## orthorhombic Ca2AgBiO4 (Pmc2_1)
DFT (PBEsol) results
volume per atom: 14.4 A^3/atom

## trigonal ordered Ga0.25Al0.75N (P3m1), +0.8% uniaxial strain along [0001]
PBE0 results
calculated VBM–CBM gap: 5.52 eV
experimental value: Ga0.25Al0.75N (alloy, wurtzite, P63mc): band gap 5.25 eV (film, 300 K, deep-UV photoluminescence)

## monoclinic ordered PdGe0.25Si0.75 (Pm)
DFT (PBE) results
density of states within about 0.2 eV of the Fermi energy: 0.280 states/eV per atom

## monoclinic ordered Sn0.75Si0.75Ge0.5C (Cm)
PET-OMAD-S (machine-learned potential) results
bulk modulus: 117 GPa

## orthorhombic Ti2GeO6 (C222)
r2SCAN meta-GGA results
remark: doubtful
CBM effective mass: 1.64 m0

## tetragonal PtCu3Al4 (P4/mmm), +3% biaxial strain in the (001) plane, other dimensions held
EAM (force field) results
remark: doubtful: it relaxed to a cell whose proportions differ from the given one's by over 8%
strain energy Es: 13.99 meV per atom
mean in-plane normal stress in the tension-positive convention: 4.880 GPa

## orthorhombic AlB3N4 (Pmm2)
PBE+D3 results
calculated lowest direct bandgap: 2.845 eV

## Sc4InN5 (Immm), -1.2% uniaxial strain along [001]
DFT (PBEsol) results
hole effective mass mh* harmonically averaged over directions: 0.490 m0
strain energy Es: 1.927 meV per atom
uniaxial tensile stress (negative in compression): -4.343 GPa

## trigonal ordered In0.5Al0.5N (P3m1), +0.8% biaxial strain in the (0001) plane
WC results
strain energy Es: 1.594 meV per atom
mean in-plane normal stress in the tension-positive convention: 2.401 GPa

## orthorhombic ordered Ba0.5Sr0.5TiO3 (Imm2), +1.2% biaxial strain in the (010) plane
DFT (PBE) results
CBM effective mass: 0.82 m0

## orthorhombic Gd3Pd5Ga (Imma)
PBE+U results
formation energy from the elements: -0.85 eV/atom

## tetragonal calcium titanate (P4mm), on the lattice of PbTiO3
DFT-LDA results
remark: doubtful
hole effective mass mh* harmonically averaged over directions: 1.468 m0

## high tridymite (silica), +4.5% shear strain between [1-100] and [11-20]
HSE06@PBE results
calculated lowest direct bandgap: 7.083 eV
experimental value: unstrained SiO2 (P42/mnm): optical gap 8.75 eV (single crystal, 290 K, optical absorption threshold)

## hexagonal Cs3MnCo2F9 (P6_3/mmc)
PBE+U results
magnetization M: 0.00 Bohr magnetons per atom

## trigonal Ge2Sb2O5 (P-3m1)
DFT-LDA results
volume per atom: 14.0 A^3/atom

## orthorhombic NbTi3Si2Ge2 (Pmm2)
r2SCAN meta-GGA results
lattice parameter along the a axis: 2.938 Å
b: 8.431 Å
lattice parameter c: 5.080 Å
theoretical density: 5.780 g/cm3
mean nearest-neighbor separation: 2.688 Å
shortest bond length from Si to its first coordination sphere: 2.672 Å

## orthorhombic Cd3Zn4O7 (Imm2)
r2SCAN meta-GGA results
CBM effective mass: 0.10 m0

## β-diplatinum silicide, +3.6% uniaxial strain along [0001]
DFT (PBE) results
density of states within about 0.2 eV of the Fermi energy: 0.221 states/eV per atom
strain energy Es: 5.898 meV per atom
uniaxial tensile stress (negative in compression): 3.718 GPa

## tetragonal ordered Ta0.5Nb0.5Te4 (P422)
DFT (PBE) results
bulk modulus: 33 GPa

## TaNbO5 (Pmm2), +1.2% shear strain between [100] and [010]
HSE06@PBE results
calculated VBM–CBM gap: 3.87 eV

## tetragonal Sr4Bi2O (I4/mmm)
DFT-LDA results
C33: 85.93 GPa
C44: 22.69 GPa
VRH Poisson's ratio: 0.241
longitudinal acoustic velocity (polycrystalline average): 3.752 km s⁻¹
vt (polycrystal): 2.191 km s⁻¹
elastic-constant Debye temperature TD: 233.9 K

## CaMg2Sb2 (P-3m1)
PET-MAD-S 1.6 (machine-learned potential) results
volume per atom: 28.4 A^3/atom
experimental value: volume 28.51 Å³/atom (diffraction)

## trigonal Ga2CS (P3m1)
DFT (PBE) results
remark: doubtful
CBM effective mass: 0.16 m0

## rhombohedral ordered Ga0.5Al0.5P (R3m), on the lattice of GaAlAs2
PET-OMat-S+D3(BJ) (machine-learned potential) results
bulk modulus: 47 GPa